First-principles data

[vdW-DF-C09] InSbTe3 (Cm): N(E) within ~0.4 eV of E_F = 0.199 states/eV per atom
[DFT-PBEsol] Pd10SeS7 (P1), +2% uniaxial strain along [010], other dimensions held: N(E) within ~0.4 eV of E_F = 0.441 states/eV per atom, strain-induced change in total energy = 4.112 meV/atom, uniaxial tensile stress (negative in compression) = 3.872 GPa
[HLE17] AgGaSe2 (AGSe) (Cm): N(E) within ~0.4 eV of E_F = 0.187 states/eV per atom
[GFN1-xTB (tight binding)] Ge5Si3C6 (Cm): N(E) within ~0.4 eV of E_F = 0.121 states/eV per atom
[rSCAN] NbSi (P6_3/mmc): N(E) within ~0.4 eV of E_F = 0.567 states/eV per atom
[DFT-r2SCAN] Hf2TiPd2Ni2Sb4 (Pm): N(E) within ~0.4 eV of E_F = 0.365 states/eV per atom
[DFT-PBEsol] MnAuLi (I4mm), spins parallel: N(E) within ~0.4 eV of E_F = 0.404 states/eV per atom, spin polarisation of the electronic states near the Fermi level = -31.08 %, max. atomic spin moment m_s = 3.840 μB
[DFT-PBEsol] Au7Ag2In2 (Immm): N(E) within ~0.4 eV of E_F = 0.306 states/eV per atom
[vdW-DF-C09] ZrSnPt3Se10 (P3m1), -0.8% biaxial strain in the (0001) plane: N(E) within ~0.4 eV of E_F = 0.167 states/eV per atom
[rSCAN] Ag3InSb2 (Cmcm): N(E) within ~0.4 eV of E_F = 0.380 states/eV per atom
[PBEsol+SOC] NpGa3 (P4/mmm), +2.25% uniaxial strain along [110], other dimensions held (remark: not the ground state): N(E) within ~0.4 eV of E_F = 1.535 states/eV per atom, max. atomic spin moment m_s = 3.065 μB, maximum magnitude of the site-projected orbital moment = 3.105 μB [experiment: unstrained NpGa3 (Pm-3m): ordered moment 1.5 μB (for Np, Mössbauer spectroscopy)]
[v2-sregTM] FeCo3Pd4Ni6 (Pm): N(E) within ~0.4 eV of E_F = 1.103 states/eV per atom, spin polarisation of the electronic states near the Fermi level = -68.55 %, max. atomic spin moment m_s = 2.946 μB
[DFT (LDA)] HfTi2VO8 (C222), +0.8% biaxial strain in the (100) plane: N(E) within ~0.4 eV of E_F = 0.332 states/eV per atom, spin polarisation of the electronic states near the Fermi level = 85.19 %, max. atomic spin moment m_s = 0.863 μB
[DFT-PBEsol] Pd8Mn (I4/mmm), spins alternating (001) planes: N(E) within ~0.4 eV of E_F = 1.281 states/eV per atom, max. atomic spin moment m_s = 3.882 μB
[DFT (LDA)] Ba3OsSb2O6 (P-3m1): N(E) within ~0.4 eV of E_F = 0.388 states/eV per atom
[DFT-PBEsol] NiNbGe2 (P4/nmm), spins ferromagnetic: N(E) within ~0.4 eV of E_F = 0.597 states/eV per atom, spin polarisation of the electronic states near the Fermi level = -6.39 %, max. atomic spin moment m_s = 0.239 μB
[AM05] Pt2P (P4/mmm): N(E) within ~0.4 eV of E_F = 0.386 states/eV per atom
[HISS] Ta3Pb (I-42m), -4.5% biaxial strain in the (110) plane: N(E) within ~0.4 eV of E_F = 0.473 states/eV per atom, strain-induced change in total energy = 63.89 meV/atom, mean in-plane stress σ_∥ (positive = tensile) = -8.640 GPa
[DFT-r2SCAN] Mg8Pd2Ag4SnSi (C2/m), at 6 GPa: N(E) within ~0.4 eV of E_F = 0.259 states/eV per atom
[DFT-PBEsol] CrWB8 (Pmn2_1), at 8 GPa: N(E) within ~0.4 eV of E_F = 0.111 states/eV per atom
[rMS-RPBEl] AgPAsN (C2): N(E) within ~0.4 eV of E_F = 0.059 states/eV per atom
[DFT-PBEsol] Mn5HgS4Se2 (P3m1): N(E) within ~0.4 eV of E_F = 0.411 states/eV per atom, spin polarisation of the electronic states near the Fermi level = -53.46 %, max. atomic spin moment m_s = 4.335 μB
[vdW-DF-cx] Ag2CuInS4 (Aem2): N(E) within ~0.4 eV of E_F = 0.637 states/eV per atom
[DFT-PBEsol] Ti10ON (P-1), +1% uniaxial strain along [001]: N(E) within ~0.4 eV of E_F = 0.885 states/eV per atom, strain-induced change in total energy = 0.974 meV/atom, uniaxial tensile stress (negative in compression) = 1.966 GPa